DFT results

[rev-vdW-DF2] Cl7Mo3Se (P3m1, trigonal): density = 4.19 g/cm³, energy above competing phases = -13 meV/atom
[PBE] I (iodine) (Immm, orthorhombic): volume = 51 Å³/atom [experiment: I (Cmce): volume 42.63 Å³/atom (diffraction)]
[GW (G0W0 from HSE06)] rock-salt strontia (Fm-3m, cubic), start: HSE06: computed band gap = 6.1 eV [experiment: band gap 5.9 eV (rock-salt)]
[r2SCAN+U+rVV10] pyrochlore F6Hg2Ni2O: largest atomic moment = 1.74 μB, magnetisation = 0.00 T, lead of parallel spins over the best other order = -15 meV per magnetic atom
[r2SCAN+rVV10] H2Li2MnN2 (Ibam, orthorhombic): magnetic moment = 0.0 μB/atom
[r²SCAN] LaCuTc2O6 (lanthanum copper technetium oxide) (R32, rhombohedral): volume = 12 Å³/atom
[r2SCAN+rVV10] As2Ge2Te5 (P-3m1, trigonal): volume = 27 Å³/atom
[PBEsol+DMFT at 600 K, paramagnetic] B2CrO4 (P21/c, monoclinic), double counting: following, kelvin: 600: gap of the paramagnet by DMFT = 3.4 eV, paramagnet's largest lasting local moment along one axis by DMFT = 3.9 μB, largest instantaneous local moment along one axis by DMFT = 3.98 μB
[HSEsol] BBeGaS4 (I-4, tetragonal): computed least direct gap = 3.21 eV, density = 3.24 g/cm³, energy above competing phases = 26 meV/atom
[r2SCAN+U] MgVMoO4 (C2221): volume = 11 Å³/atom
[PBE+U] Ac2NiMnO6 (R-3): density = 8.77 g/cm³
[r²SCAN] Fe2Mn2PSi (P21/m, monoclinic): computed band gap = 0.0 eV
[r2SCAN+rVV10] InSnBr3 (Cmcm): formation energy = -0.8 eV/atom
[HSE06] MgWO4 (magnesium tungsten oxide) (P63mc, hexagonal): computed band gap = 6.7 eV [experiment: MgWO4 (wolframite, monoclinic, P2/c): band gap 4.06 eV]
[PBE] Mn3N2 (manganese(II) nitride) (I4/mmm, tetragonal): volume = 10 Å³/atom
[PBE] Ca3IrSi (calcium iridium silicide) (Pmc21, orthorhombic): formation energy = -0.4 eV/atom
[r2SCAN+rVV10] LiAlS2 (lithium aluminum disulfide) (I-42d, tetragonal), gap: HSE06, wavelength: 589, thickness: 500: computed Kane energy of the transition across the least direct gap = 0.00 eV
[r²SCAN] BaMgBeP2 (barium magnesium beryllium phosphide) (P3m1, trigonal): magnetic moment = 0.0 μB/atom
[LDA against the same structure] BaTiO3 (BTO) (Cmc21, orthorhombic), compare: structure: energy in LDA above the lower structure in its try's report = 50 meV per atom
[r²SCAN] NaVO3 (sodium trioxovanadate(V)) (Cm, monoclinic), no spin: density = 3.30 g/cm³, cohesive energy = 5.33 eV/atom [experiment: NaVO3 (β, metamunirite, Pnma): density 2.877 g/cm³ (synthetic, specific gravity)]
[r2SCAN+rVV10] PbTaO4 (lead tantalum oxide) (C2, monoclinic): magnetic moment = 0.0 μB/atom
[r2SCAN+rVV10] RbBeP (rubidium beryllium phosphide) (P21/m, monoclinic): magnetic moment = 0.0 μB/atom
[PBE] Na2Nb3B12 (sodium niobium boride) (C2/m, monoclinic): bulk modulus = 159 GPa
[r²SCAN] Ba2Se4Si (P21/m, monoclinic): volume = 31 Å³/atom